DFT results

Crystal	Space group	System	observed	Method	Remark	Theoretical band gap [eV]
BiIO2Tl	P4/mmm, no. 123	-	-	hybrid DFT (HSE06)	-	2.26
CsIrSe2	P63/mmc, no. 194	-	-	DFT-PBE	-	0.94
GdGe2Pt2	I4/mmm, no. 139	-	-	DFT (r2SCAN)	-	0.00
Br5Sc3Se2	C2/m, no. 12	-	-	hybrid DFT (HSE06)	-	2.14
AgLaO6Tc2	Pmma, no. 51	-	-	DFT (r2SCAN)	-	1.43
GaLiO4Zn2	Pc, no. 7	-	-	r2SCANh	-	3.42
Na6O5S2	F-43m, no. 216	-	-	hybrid DFT (HSE06)	-	2.96
Mg3O6Se	R3, no. 146	-	-	hybrid DFT (HSE06)	-	4.61
ferroelectric PS3Sn	-	-	-	hybrid DFT (HSE06)	-	2.82
As2CrO7	P21, no. 4	-	-	r2SCAN+U	-	0.96
ordered Rb0.5Na0.5NO3	P-6m2, no. 187	-	-	hybrid DFT (HSE06)	-	4.47
BMo	P-6m2, no. 187	-	BMo (phase not stated): band gap 0 eV (a metal, no gap)	DFT-PBE	-	0.00
antifluorite Na2O	-	start: r²SCAN	-	GW (G₀W₀@r2SCAN)	-	4.56
Zr2Ge	I4/mmm	-	-	DFT (r2SCAN)	-	0.00
CrF3	P63/mmc, no. 194	-	-	DFT-PBE	-	2.15
RbFeBr3	I4/mcm	-	-	DFT (r2SCAN)	-	0.70
RbPd3AsTe3	R3m	-	-	hybrid DFT (HSE06)	-	0.38
CsCuS	Cmcm, no. 63	-	-	hybrid DFT (HSE06)	-	2.66
BLiO2	Cmc21, no. 36	-	BLiO2 (P21/c): optical gap 7.56 eV (vacuum-UV transmission cutoff)	hybrid DFT (HSE06)	-	6.99
Ba2NbO6Tl	C2/m, no. 12	-	-	hybrid DFT (HSE06)	-	3.53
ClGaSe	Pnnm, no. 58	-	-	DFT-PBE	-	2.58
BrIZr	R-3m, no. 166	-	-	DFT-PBE	-	0.32
AsCoO5V	C2/c, no. 15	-	-	hybrid DFT (HSE06)	-	2.62
K2LiBi	Cmcm	-	-	DFT (r2SCAN)	-	0.79
ordered CsHgI2.5Br0.5	P1, no. 1	-	-	hybrid DFT (HSE06)	-	2.83
TmPt3	Pm-3m	-	-	DFT-PBE	4f levels left out	0.00
CaN2Sn	R-3m, no. 166	-	band gap 2.3 eV (UV-vis diffuse reflectance)	DD-r2SCANH with spin-orbit coupling	-	3.18
ordered K1.5Na0.5PtAs2	P-1, no. 2	-	-	hybrid DFT (HSE06)	-	1.12
N2RbV	I-42d, no. 122	-	-	DFT (r2SCAN)	-	0.87
RbNi(SeH)Se	P21/m	-	-	DD-r2SCANH with spin-orbit coupling	-	2.46
sulvanite-type Cu3TaS4	P-43m	-	band gap 2.75 eV (sulvanite)	r2SCANh	-	2.78
CsF6Ta	R-3, no. 148	-	-	PBE0	-	9.46